First-principles data

Calculations on CoIr$_2$Fe (Pmmn) with PET-OMat-S (machine-learned potential) yield a bulk modulus B of 167 GPa. Calculations on Ga$_2$InZnBa (Imm2) with HSE06 yield a bulk modulus B of 46 GPa. Calculations on Co$_5$Zr (F-43m) with r2SCAN yield a bulk modulus B of 177 GPa. With PET-OMat-S (machine-learned potential), we obtain for rock-salt yttrium monosulphide (Fm-3m) a bulk modulus B of 92 GPa. In the lab, it shows a bulk modulus of 93 GPa (powder, high-pressure energy-dispersive XRD). Calculations on CaPt3Si2 (P6/mmm) with SevenNet-l3i5 (machine-learned potential) yield a bulk modulus B of 148 GPa. With MACE-MPA-0 (machine-learned potential), we obtain for CuNi$_2$Co$_2$ (R3m) a bulk modulus B of 188 GPa. With HSE06, we obtain for magnesium hexafluorostannate (MgSnF$_6$) (P312) a bulk modulus B of 49 GPa. Calculations on AlCuAgSc (F-43m) with PET-OMat-S (machine-learned potential) yield a bulk modulus B of 100 GPa. Calculations on SnCsSbBr$_6$ (P312) with r2SCAN yield a bulk modulus B of 11 GPa. Calculations on AlW$_4$GeC$_2$ (P-6m2) with r2SCAN yield a bulk modulus B of 226 GPa. Calculations on SnMn$_3$ (Pm-3m) with r2SCAN (remark: not the ground state) yield a bulk modulus B of 60 GPa. When SnMn3 (hexagonal kagome, antiferromagnetic, P63/mmc) is measured, the bulk modulus is 64.5 GPa (single crystal, 300 K, resonant ultrasound spectroscopy). Calculations on niobium diarsenide (NbAs$_2$) (C2/m) (C2/m symmetry prior to optimization) with PBEsol yield a bulk modulus B of 139 GPa. With PET-MAD-S 1.6 (machine-learned potential), we obtain for HgIrS$_4$ (P2/m) a bulk modulus B of 57 GPa. Calculations on V$_2$TaC$_2$ (Immm) with PBEsol yield a bulk modulus B of 244 GPa. Calculations on RhCrTe (Cmcm) (at p = 4 GPa) with r²SCAN+D3(BJ) yield a bulk modulus B of 89 GPa. With PET-OMat-S (machine-learned potential), we obtain for GaInSc$_5$N$_7$ (R3m) a bulk modulus B of 190 GPa.